First-principles data

SrHfP2 (space group I-42d); HSE06; theoretical least direct gap 2.06 eV; theoretical band gap with spin-orbit coupling 1.71 eV
CdSb2O6 (space group P-31m); G0W0 from r²SCAN; electrons' onset of fast impact ionisation by G0W0 12.13 eV; theoretical band gap by G0W0, as the ionisation rates use it 4.05 eV; holes' onset of fast impact ionisation by G0W0 6.7 eV; lifetime of electrons 15 eV above the conduction bottom by G0W0 4.38 fs [expt.: band gap 3.48 eV (powder, diffuse reflectance)]
Mo12NiSi3 (space group Pmmm); r2SCAN; width of the hyperbolic range of photon energy 0.00 eV; chroma C* 1; lightness L* 82.4; redness a* 0.00; yellowness b* 1; least plasma energy over polarisations 2.65 eV
spinel CdAl2O4, (100) surface; r2SCAN; ionization potential 5.7 eV
TbZnSn2 (space group P4/nmm); Meep, on r²SCAN; contrast of the mask's dense lines 92.6 %; mask's difference in best focus between two pitches 14.0 nm
Cd2OSe (space group I-42d); r2SCAN; volume 22 Å³ per atom
Ca2Ni3O8 (space group C2/m); BSE on r²SCAN; linear dichroism of the O K edge 2.49 Mb; depth of the O K edge's first peak under the conduction band by the Bethe-Salpeter equation 0.9 eV
Y2Mg3Zn3 (space group R3m), (11-20) surface; r2SCAN; work function 3.9 eV
NiCoS4 (space group P21/c); r2SCAN; depth of absorption at 30.4 nm by TDDFT 48.4 nm; depth of absorption at 58.4 nm by TDDFT 8.4 nm; reflectance at 30.4 nm by TDDFT 0.48 %; reflectance at 58.4 nm by TDDFT 30.1 %
BiScO4 (space group P21212); HSE06; theoretical least direct gap 2.32 eV; density 7.04 g/cm³; energy above competing phases 67 meV/atom
Ta4W (space group I4/m); PBEsol; volume 17 Å³ per atom
In3GaSb4 (space group I-42m), (110) surface; r²SCAN+rVV10; surface energy 0.6 J/m²
SrNb6O16 (space group Amm2); HSE06; theoretical band gap 3.2 eV
Sr2ZnSbP (space group Cmc21); r2SCAN; shear modulus 28 GPa; Young's modulus 69 GPa
HfSbTe (space group Immm); HSE06 (remark: without scattering by electrons; metallic, and in good metals electrons carry most of the heat; the lattice part leaves out scattering by electrons, so may be too high); lattice thermal conductivity along a at 300 K by the Boltzmann equation in HSE06 14.10 W/(m K); lattice thermal conductivity along b at 300 K by the Boltzmann equation in HSE06 9.85 W/(m K); lattice thermal conductivity along c at 300 K by the Boltzmann equation in HSE06 8.68 W/(m K); mean lattice thermal conductivity with one isotope of each element at 300 K by the Boltzmann equation in HSE06 11.35 W/(m K); lattice thermal conductivity in its best direction at 300 K by the Boltzmann equation in HSE06 14.10 W/(m K)
Y4NiS3 (space group R-3m); r2SCAN; density 4.92 g/cm³; energy above competing phases 59 meV/atom; cohesive energy 5.50 eV/atom; states at Fermi level 0.51 per eV per atom